compound  space group  case  method  remark  result  experiment
Pt2Cu3Au3  P2/m  P2/m ordered phase, 53% dissimilar pairs  DFT-PBEsol  -  formation enthalpy 0.0 eV atom⁻¹  -
Co6NiTa2V2  P3m1  -1.5% isotropic strain within the (0001) plane  DFT-PBEsol  -  electronic density of states near the Fermi level (within about 0.4 eV) 0.875 states/eV per atom; E_strained − E_unstrained 8.235 meV atom⁻¹; mean in-plane normal stress in the tension-positive convention -7.510 GPa  -
Rb2Te5  C2/m  -  DFT-PBEsol  -  formation enthalpy -0.5 eV atom⁻¹  -
C5H14ClN3  P2_1/c  under 4 GPa  HSE06+D3  -  atomic volume 7 Å³/atom  C5H14ClN3 (P21/c) at ambient pressure: volume = 8.96 Å³/atom (143 K, diffraction)
SrAuBi  P4/nmm  -  DFT-PBEsol  -  formation enthalpy -0.6 eV atom⁻¹  -
Zr6PtAl2  P-62m  -  DFT-PBEsol  -  formation enthalpy -0.5 eV atom⁻¹  -
CaBePH  P3m1  -  DFT-PBEsol  -  C13 30.52 GPa; C33 105.5 GPa; C44 62.70 GPa; Poisson's ratio (Voigt–Reuss–Hill average) 0.174; longitudinal wave speed c_L in a polycrystal 7.832 km s⁻¹; polycrystalline transverse sound velocity 4.922 km s⁻¹  -
Nb2Mo2CN3  P3m1  under 6 GPa  optB88-vdW  -  calculated electronic band gap 0.0 eV  -
Li2TeCl6  P-31c  -  PET-OMat-S+D3(BJ) (machine-learned potential)  -  formation enthalpy -1.4 eV atom⁻¹  -
AgCuHgHfS4  I-4  -  PET-OMAD-S (machine-learned potential)  -  G_Hill 14.94 GPa; modulus of elasticity (Hill average) 41.80 GPa; C11 83.74 GPa; C12 64.39 GPa; C13 61.51 GPa; C33 79.18 GPa  -
SrAg2Te2  I4/mmm  -  MACE-MPA-0 (machine-learned potential)  without LO-TO splitting  highest Γ-point phonon frequency 124 1/cm  -
NbRu5RhAl5  I-4m2  -  SevenNet-l3i5 (machine-learned potential)  -  bulk modulus B 207 GPa  -
BaSrZr2O6  Amm2  ε_biax = +2% in the (100) plane, all other strains zero  SevenNet-0+D3(BJ) (machine-learned potential)  -  E_strained − E_unstrained 12.61 meV atom⁻¹; mean in-plane normal stress in the tension-positive convention 6.307 GPa  -
Ba2CoNaN  P4/mmm  -  DFT (LDA)  -  atomic volume 23 Å³/atom  -
HfTiCoIn  P4mm  uniaxially strained by +2% along [110], zero transverse strain  DFT-r2SCAN  -  calculated electronic band gap 0.0 eV  -
TaPt2  Fd-3m  -  DFT-r2SCAN  -  calculated electronic band gap 0.0 eV  -
Ti2Co3Al  Cmmm  -  MACE-MPA-0 (machine-learned potential)  -  G_Hill 69.36 GPa; modulus of elasticity (Hill average) 183.9 GPa; Poisson's ratio (Voigt–Reuss–Hill average) 0.326; longitudinal wave speed c_L in a polycrystal 6.411 km s⁻¹; polycrystalline transverse sound velocity 3.256 km s⁻¹; Debye characteristic temperature from elastic data 466.0 K  -
Ru3Co2Ag5  R-3m  -  DFT-r2SCAN  doubtful: it includes the strain energy of another functional's geometry  formation enthalpy 0.7 eV atom⁻¹  -
TiTa2NbS8  P2/m  -  r²SCAN+D3(BJ)  -  formation enthalpy -1.4 eV atom⁻¹  -
Fe2PtPdNi4  Pmm2  -  DFT-r2SCAN  -  magnetic moment 1.3 μB per atom  -
Ru3CoCu6Al2  Cm  -  DFT-PBEsol  -  atomic volume 12 Å³/atom  -
NaInGeS4  I-4  -  DFT-PBEsol  -  formation enthalpy -0.6 eV atom⁻¹  -
CsVCl6  F-43m  -  DFT-HSE06  -  calculated electronic band gap 2.1 eV  -
C12H8AgN5O3  C2  at 1 GPa  r²SCAN+D3(BJ)  -  frequency of the lowest Γ-point optical mode (negative values denote imaginary frequencies) 22.57 1/cm  -